Computed values

[BLYP] La5Si3 (space group No. 140): net spin moment = 0.0 μB/atom
[vdW-DF2] Ni3Sn-type Sc3In: net spin moment = 0.3 μB/atom; vs observed: saturation moment per atom 0.038 μB (approximate)
[r²SCAN+D3] LiMnPO4 (space group Pnma) (remark: D3 may have made this false; in its own antiferromagnetic order): net spin moment = 0.0 μB/atom
[r²SCAN+rVV10] rutile FeF2 (remark: in its own antiferromagnetic order): net spin moment = 0.0 μB/atom; vs observed: FeF2 (amorphous): saturation moment per atom 1.3 μB (film, approximate; saturated at high field, below 21 K, magnetization)
[DFT-HSE06] Ba3Cr2O8 (space group R-3m) (remark: in its own antiferromagnetic order): net spin moment = 0.0 μB/atom
[PBE0] BaFeSi4O10 (space group No. 130) (remark: in its own antiferromagnetic order): net spin moment = 0.0 μB/atom
[BEEF-vdW] Gd2O3 (space group No. 206): net spin moment = 0.0 μB/atom
[HSEsol] Rb2CuCl4 (space group No. 64): net spin moment = 0.1 μB/atom
[r²SCAN+rVV10] NaV2O4 (space group No. 15): net spin moment = 0.4 μB/atom
[r²SCAN0] CrF3 (space group No. 167) (remark: in its own antiferromagnetic order): net spin moment = 0.0 μB/atom
[DFT-PBEsol] orthorhombic LiCuVO4 (remark: in its own antiferromagnetic order): net spin moment = 0.0 μB/atom; vs observed: saturation moment per atom 0.1643 μB (single crystal, in a saturating field, along c, 1.3 K, pulsed-field magnetisation)
[RPBE] CeRh3 (space group No. 221): net spin moment = 0.0 μB/atom